Simulation summary

| Crystal | Space group | Case | Theory | Remark | Result | experiment |
|---|---|---|---|---|---|---|
| GdOs2Si2 | I4/mmm, tetragonal | point defect Ru(Os), substituted fraction x = 1/10 | r2SCAN | - | D(E) averaged from about 0.4 eV below to about 0.4 eV above E_F 0.529 states/eV per atom; spin polarization near E_F -4.94 %; net μ_spin per cell 35.85 μ_B; maximum local spin moment 6.821 μ_B | - |
| Ni2Se3 | R-3c | - | PET-OMat-S (machine-learned potential) | - | modulus of rigidity (Hill average) 31.14 GPa; Hill-averaged Young's modulus 84.35 GPa; C11 156.5 GPa; C12 75.43 GPa; C13 81.30 GPa; C33 101.7 GPa | - |
| Sc2In2GaN5 | R3m, rhombohedral | neutral point defect Ga(In) (site 1 of 2), 30-atom host supercell | PBEsol | - | calculated largest energy gap near the Fermi level 1.609 eV; calculated HOMO-LUMO energy gap ΔE_HL 1.609 eV | - |
| Hf5Ga2Sb | Fmmm, orthorhombic | neutral point defect Hf(i), 32-atom host supercell | r2SCAN | - | greatest distance moved by any host atom 1.400 angstrom | - |
| ScSb3Se4S2 | Pm | - | HSE06+D3 | - | density 5.001 g/cm^3; mean nearest-neighbour distance 2.627 angstrom; lattice parameter a 7.008 angstrom; unit-cell parameter b 3.883 angstrom; lattice parameter c 9.937 angstrom; lattice angle β of the conventional cell 104.0 deg | - |
| TiCuSb | I4/mmm | (001) surface, 13.4 Å film | SG4 | - | work function 3.64 eV | - |
| Au3Ag2In | P-6m2, hexagonal | - | vdW-DF3-opt1 | doubtful: it includes the strain energy of another functional's geometry | ΔE_f 0.02 eV per atom | - |
| InAu2SbBi2 | - | (11-20) film, about 9 Å thick (on the ordered crystal's own axes), with Ag for the outermost In | r2SCAN | - | D(E) averaged from about 0.2 eV below to about 0.2 eV above E_F 0.353 states/eV per atom | - |
| Co2NiCu3 | P3m1, trigonal | - | vdW-DF-cx | - | net spin moment 0.62 μ_B/atom | - |
| YVO3 | Pnma, orthorhombic | - | PET-OMat-S (machine-learned potential) | - | volume per atom 11.7 Å³/atom | volume = 11.14 Å³/atom (diffraction) |
| AlGaSb2O8 | P2, monoclinic | - | WC | doubtful: it includes the strain energy of another functional's geometry | ΔE_mix vs. Pnc2 GaSbO4 and Pnc2 AlSbO4 1.205 meV per atom | - |
| MgYAuCu | F-43m, cubic | - | PBEsol | - | D(E) averaged from about 0.2 eV below to about 0.2 eV above E_F 0.650 states/eV per atom; average Fermi velocity 5.606 10⁵ m/s; modulus of rigidity (Hill average) 20.92 GPa; Hill-averaged Young's modulus 58.09 GPa; C11 114.0 GPa; C12 73.14 GPa | - |